Crystal; Symmetry; Case; expt.; Method; Remark; Result
Mg2ZnSi2GeP6; Cm; -; -; r2SCAN; doubtful: the average over energy may be far from the value at the Fermi level itself, and can even change the other way; mean density of states in a window of roughly ±0.4 eV centred on E_F 0.171 states/eV per atom
InGa2PAs2; P3m1; cadmium replacing gallium (Cd_Ga) (next to 1 As and 3 P), 1 in 8; -; r2SCAN; -; substitution energy 0.89 eV
LaNdH6 (lanthanum neodymium hydride); R-3m; -; -; LDA; -; "unit-cell edge length a 3.790 Å; lattice parameter c 18.58 Å"
Ti3PtSi4 (titanium platinum silicide); Pm; scandium replacing titanium (Sc_Ti) (site 3 of 3), 1 in 12; -; MACE-MPA-0 (machine-learned potential); -; substitution energy 0.07 eV
SnGe3O8; C2; -; -; MACE-MPA-0 (machine-learned potential); -; volume per atom 17.3 Å³ per atom
L10 NiFe; P4/mmm; -; Fe0.5Ni0.5 (alloy, Fm-3m): saturation moment per atom 1.56 μB (single crystal, 300 K, disordered, volume magnetization); RPBE; -; net spin moment 1.62 μ_B/atom
rutile TiO2; -; -; formation enthalpy -945 kJ/mol (rutile, 298 K); PBEsol; -; ΔH_f -3.14 eV per atom
IrNi3GeSi3; Pm; antimony replacing silicon (Sb_Si) (next to 2 Ge, 1 Ir and 5 Ni), 16.7% Sb; -; PBEsol; -; "unit-cell edge length a 5.302 Å; b-axis lattice constant 3.464 Å; lattice parameter c 5.838 Å; mean dopant-site bond length (CN = 8) 2.623 Å; relative change in volume per atom 4.770 %"
Ca2ScVO6 (calcium scandium vanadium oxide); I4/m; -; -; PET-MAD-S 1.6+D3(BJ) (machine-learned potential); -; frequency of the highest optical mode at Γ in the computed cell 834.3 cm⁻¹
SnSi2C3; Cm; gallium replacing silicon (Ga_Si) (site 1 of 4), 1 in 8; -; r²SCAN+D3(BJ); -; substitution energy 1.95 eV
In2GaAl2P5 (indium gallium aluminum phosphide); Cm; (010) surface, 4.0 Å film; -; PET-OMAD-S (machine-learned potential); -; surface energy σ 0.70 J m⁻²
cubic perovskite CaTiO3; -; -; CaTiO3 (Pnma): volume 11.18 Å³/atom (298 K, diffraction); r2SCAN; -; volume per atom 11.4 Å³ per atom